Ti3Mo in #223
functional: DFT (r2SCAN)
density: 5.95 g/cm³
energy above competing phases: 193 meV/atom
cohesive energy: 4.79 eV/atom
states at Fermi level: 1.51 per eV per atom

Ba(IO3)2 (barium iodate) in #147, (01-11) surface
functional: DFT (r2SCAN)
surface energy: 0.24 J/m2

CeCu2O4 in #88
functional: hybrid DFT (HSE06)
mean altermagnetic splitting in HSE06: 0.071 eV

ZnSi2Bi2 in P-1
functional: r2SCAN+rVV10
net moment: 0.00 μB/atom

RuHg3Sn in R-3m
functional: r2SCAN+rVV10
volume: 23.8 Å³/atom

CuHg2NiO4 in #13
functional: DFT (r2SCAN)
spin polarisation of a current along its best direction: 0.00 %
largest altermagnetic splitting: 0.00 eV
mean altermagnetic splitting: 0.000 eV
lead of the best altermagnetic order over the best other: -5.8 meV per magnetic atom

NbPO5 (niobyl phosphate) in #15, (10-1) surface
functional: DFT (r2SCAN)
ionization energy: 8.63 eV

LaMgNiN2 in #59
functional: DFT (r2SCAN)
density: 5.18 g/cm³
cohesive energy: 4.86 eV/atom
states at Fermi level: 0.318 per eV per atom

Sr2SnC3 in #69
functional: r2SCAN+rVV10
remark: the magnetic order is undecided
largest atomic moment: 0.06 μB
magnetisation: 0.02 T
size of the spin polarisation at Fermi level: 2 %

CmCo3B2 in P6/mmm
functional: DFT (r2SCAN)
volume: 10.9 Å³/atom

Cu2Hg2SiSe5 in #18, no spin
functional: r2SCAN+rVV10
energy of formation: -0.32 eV/atom

Mg2Hf3Ta2N8H2 in #164
functional: DFT (r2SCAN)
density: 9.90 g/cm³
cohesive energy: 6.19 eV/atom

SrCr3Ga5 in #129
functional: DFT (r2SCAN)
energy of formation: -0.20 eV/atom

Cu4Ti3O8 in #10
functional: DFT (r2SCAN)
bulk modulus: 128 GPa

TaOsIr in Ama2
functional: DFT (r2SCAN)
shear modulus: 86 GPa
Young's modulus: 237 GPa

Pd2C in Cmcm
functional: DFT (r2SCAN)
volume: 12.9 Å³/atom

AgAl3As2Se2 in #115
functional: DFT (r2SCAN)
energy of formation: -0.67 eV/atom

HfMo3O6 in P-1, no spin
functional: DFT (r2SCAN)
energy of formation: -2.26 eV/atom

SiS2 (silicon(IV) sulfide) in #26, no spin
functional: r2SCAN+rVV10
energy of formation: -0.70 eV/atom
observed: SiS2 (Ibam): formation enthalpy -0.8658 eV/atom (298 K)

SnOS in #87
functional: PET-MAD, harmonic, on a structure that the potential relaxed and DFT didn't
lowest optical phonon at Γ (negative if imaginary) by a learned potential: 83 cm⁻¹
highest phonon at Γ without the LO shift by a learned potential: 626 cm⁻¹
lowest phonon among the waves that double the cell (negative if imaginary) by a learned potential: 24 cm⁻¹
most imaginary phonon (negative, or 0 if there is none) by a learned potential: 0 cm⁻¹
top of the phonon spectrum by a learned potential: 634 cm⁻¹
mean phonon frequency by a learned potential: 285 cm⁻¹

YP (yttrium(III) phosphide) in #187
functional: r2SCAN+rVV10
volume: 23.4 Å³/atom
observed: YP (Fm-3m): volume 22.57 Å³/atom (diffraction)

Bi3OsO7 in #4
functional: hybrid DFT (HSE06)
computed least direct gap: 1.87 eV

GaTa3N6 in #33
functional: DFT (r2SCAN)
density: 9.87 g/cm³
energy above competing phases: 106 meV/atom
cohesive energy: 6.59 eV/atom

MnAl2 in #129
functional: DFT (r2SCAN)
energy of formation: -0.26 eV/atom